We ran DFT (PBE) on BaCaH18Re2 (P-3m1) and found that its effective mass of electrons is 1.56 m₀.

We ran DFT (PBEsol) on 21R-SiC (R3m) (+1.5% uniaxial strain along [1-100]) and found that its unit cell dimension a is 3.113 Å, its lattice parameter c is 52.83 Å, its calculated density is 3.183 g/cc, its avg. NN distance r_NN is 1.891 Å, its shortest C nearest-neighbour distance is 1.890 Å and its longest C–neighbour distance in the first coordination sphere is 1.904 Å. Experimentally, SiC (6H, P63mc) has a density of 3.22 g/cm³ (ceramic, commercial pressure-densified, proprietary additives). Experimentally, unstrained SiC (21R, R3m) has a = 3.08, c = 52.89 Å.

When layered alpha-lithium aluminate (+2.4% (0001) biaxial strain, out-of-plane dimension fixed) is calculated with DFT (PBEsol), the static dielectric constant ε_0 is 13.2.

When Na6OS5 (P31m) (-0.5% (0001) biaxial strain) is calculated with HSE06@PBE, the calculated band-gap energy is 2.09 eV.

We ran PET-OMat-S (machine-learned potential) on Ba2Co3LaO7 (Pmmm) and found that its Voigt–Reuss–Hill shear modulus is 55.46 GPa and its E_VRH is 141.7 GPa.

When Co3S4 (Fd-3m) (+2.25% biaxial strain in the (001) plane) is calculated with DFT (PBEsol), the V/N is 13.9 Å³ per atom. Measurements on unstrained Co3S4 (Fd-3m) find a volume of 14.84 Å³/atom (diffraction).

We ran DFT (PBE) on TaAsCl (P63mc) (remark: doubtful: it includes the strain energy of another functional's geometry) and found that its ΔE relative to the P-6m2 ordered structure (33% unlike pairs) is -61.55 meV per atom.

When α-cristobalite silica is calculated with BKS (force field), the V/N is 13.2 Å³ per atom. Experimentally, SiO2 (P41212) has a volume of 14.36 Å³/atom (301 K, diffraction).

We ran DFT-LDA on As2Ga3Sb (Cm) (remark: doubtful: it includes the strain energy of another functional's geometry) and found that its E_f is -0.23 eV atom⁻¹.

When a sheet of Zr2MoTiSe8 is calculated with DFT (PBEsol), the WF is 5.19 eV.

When ordered AlP0.75As0.25 (Pm) is calculated with PET-OMAD-S+D3(BJ) (machine-learned potential), the V/N is 20.5 Å³ per atom.

We ran DFT (PBEsol) on Ge3IrLa (I4mm) and found that its E_f is -0.70 eV atom⁻¹.

When C5Ge7 (R3) is calculated with DFT-LDA, the effective mass of electrons is 0.33 m₀.

When AgInSe2 (R-3m) is calculated with DFT (PBEsol), the V/N is 21.7 Å³ per atom. Experimentally, AgInSe2 (I-42d) has a volume of 27.27 Å³/atom (diffraction).

We ran MS2 on Co2RuSi6 (P-3m1) (remark: doubtful: it includes the strain energy of another functional's geometry) and found that its E_f is -0.23 eV atom⁻¹.

We ran DFT (PBE) on AlAsGa3P3 (R3m) and found that its E_f is -0.44 eV atom⁻¹.

We ran MEAM (force field) on MnFe3 (C2/m) and found that its V/N is 11.9 Å³ per atom.

We ran DFT (PBE) on ordered Hf0.2Ti0.8N (Immm) (at a pressure of 2 GPa) and found that its V/N is 10.0 Å³ per atom.

We ran GW (G0W0@PBE) on Br4PbSr (P4/nmm) and found that its calculated minimum direct band gap is 4.101 eV.

When akimotoite (magnesium metasilicate) (+1.5% (0001) biaxial strain) is calculated with DFT (PBEsol), the unit cell dimension a is 4.819 Å, the lattice parameter c is 13.49 Å, the calculated density is 3.687 g/cc, the avg. NN distance r_NN is 1.834 Å, the shortest Mg nearest-neighbour distance is 2.014 Å and the longest Mg–neighbour distance in the first coordination sphere is 2.189 Å. In experiments on MgSiO3 (akimotoite (ilmenite type), R-3), a = 4.735, c = 13.576 Å (298 K, after decompression from high-pressure run). In experiments on unstrained MgSiO3 (ilmenite, R-3), the density is 3.81 g/cm³.

We ran GFN1-xTB (tight binding) on Al2InP3 (Pmm2) (-3.6% (010) biaxial strain) and found that its V/N is 22.1 Å³ per atom.

We ran DFT (PBE) on Ni2InBi (Pmn21) (+3.6% uniaxial strain along [010]) and found that its V/N is 18.2 Å³ per atom.

When Sr2CuO3 (Immm) (-2.4% biaxial strain in the (001) plane) is calculated with PBE+D3, the calculated band-gap energy is 0.00 eV. In experiments on unstrained Sr2CuO3 (Immm), the optical gap is 1.5 eV (roughly, the absorption edge, at an unstated temperature).

When MgZnSe2 (R3m) is calculated with r²SCAN+D3(BJ), the calculated band-gap energy is 2.26 eV.